Computed values

Q: What does PBEsol give for PtCoSi (space group P4/nmm) (remark: without LO-TO splitting)?
A: The ω_max(Γ) is 442 cm^-1.

Q: What does PBEsol give for K3Na6As2P (space group Immm) (under biaxial strain of +3% in the (010) plane, other dimensions fixed) (remark: without LO-TO splitting)?
A: The ω_max(Γ) is 195 cm^-1.

Task: estimate the r2SCAN result for Ir2B3 (space group P63/mmc) (remark: without LO-TO splitting).
Answer: ω_max(Γ) 665 cm^-1

Q: What does HSE06 give for LuFe2Si2 (space group I4/mmm) (remark: without LO-TO splitting)?
A: The ω_max(Γ) is 462 cm^-1.

Task: estimate the PBEsol result for Zr5CN4 (space group P-6m2) (remark: without LO-TO splitting).
Answer: ω_max(Γ) 593 cm^-1

Q: What does PET-OMAD-S (machine-learned potential) give for Sr2CaSbBr2Cl (space group P4/mmm) (remark: without LO-TO splitting)?
A: The ω_max(Γ) is 194 cm^-1.

Q: What does PBEsol give for alpha-Ga2O3 (+2% (10-10) biaxial strain) (remark: without LO-TO splitting)?
A: The ω_max(Γ) is 650 cm^-1.
Experimentally, Ga2O3 (corundum, R-3c) has a highest zone-centre phonon of 686.7 cm⁻¹ (film, Raman scattering).

Task: estimate the r2SCAN result for Ni4BC (space group P4/mmm) (remark: without LO-TO splitting).
Answer: ω_max(Γ) 600 cm^-1

Q: What does rev-vdW-DF2 give for Lu3TlC (space group Pm-3m) (at the lattice parameters of La3TlC) (remark: without LO-TO splitting)?
A: The ω_max(Γ) is 226 cm^-1.

Task: estimate the GFN1-xTB (tight binding) result for GaAl3P3N (space group Amm2) (remark: without LO-TO splitting).
Answer: ω_max(Γ) 437 cm^-1

Q: What does PET-OMAD-S (machine-learned potential) give for InGa3P2Sb2 (space group R3m) (shear strain of +1.5% between the [11-20] and [1-100] directions) (remark: without LO-TO splitting)?
A: The ω_max(Γ) is 344 cm^-1.

Q: What does BLYP give for Nb2ReZn (space group P4/mmm) (remark: without LO-TO splitting)?
A: The ω_max(Γ) is 211 cm^-1.